{"compound": "Zr3ScN4", "space_group": "Pm-3m", "method": "r2SCAN", "electron-phonon resistivity at 300 K [μΩ cm]": 13}
{"compound": "Bi2Tl", "space_group": "P6/mmm", "method": "PBEsol with spin–orbit coupling", "electron-phonon resistivity at 300 K [μΩ cm]": 46, "expt.": "resistivity = 103.7 μΩ cm (hexagonal AlB2-type, ceramic, 300 K, four-probe resistivity)"}
{"compound": "CaGaSn", "space_group": "P63/mmc", "method": "PBEsol with spin–orbit coupling", "electron-phonon resistivity at 300 K [μΩ cm]": 42}
{"compound": "PtTe2 (platinum ditelluride)", "space_group": "P-3m1", "method": "r2SCAN", "electron-phonon resistivity at 300 K [μΩ cm]": 33}
{"compound": "Pd3Co4", "space_group": "I4/mmm", "method": "PBEsol", "electron-phonon resistivity at 300 K [μΩ cm]": 4}
{"compound": "Y5Ge4", "space_group": "Cmce", "method": "r2SCAN", "electron-phonon resistivity at 300 K [μΩ cm]": 110}
{"compound": "Sc3As2S", "space_group": "P-3m1", "method": "r2SCAN", "electron-phonon resistivity at 300 K [μΩ cm]": 19}
{"compound": "D03-ordered CoFe3", "method": "PBEsol", "electron-phonon resistivity at 300 K [μΩ cm]": 6}
{"compound": "SnSrP", "space_group": "P4/nmm", "method": "r2SCAN", "electron-phonon resistivity at 300 K [μΩ cm]": 47}
{"compound": "GaYI", "space_group": "P-3m1", "method": "PBEsol with spin–orbit coupling", "electron-phonon resistivity at 300 K [μΩ cm]": 72}
{"compound": "cubic tantalum carbide", "method": "r2SCAN", "electron-phonon resistivity at 300 K [μΩ cm]": 19, "expt.": "resistivity = 30 μΩ cm (NaCl type)"}
{"compound": "rock-salt lanthanum antimonide", "method": "PBEsol with spin–orbit coupling", "electron-phonon resistivity at 300 K [μΩ cm]": 44}
{"compound": "Pt5Ca", "space_group": "P6/mmm", "method": "r2SCAN", "electron-phonon resistivity at 300 K [μΩ cm]": 17}
{"compound": "C14 Laves phase Tc2Th", "method": "r2SCAN", "electron-phonon resistivity at 300 K [μΩ cm]": 62}
{"compound": "PtFe8", "space_group": "I4/mmm", "method": "PBEsol", "electron-phonon resistivity at 300 K [μΩ cm]": 9}
{"compound": "Ti3SnC2 MAX phase", "space_group": "P63/mmc", "method": "r2SCAN", "electron-phonon resistivity at 300 K [μΩ cm]": 15}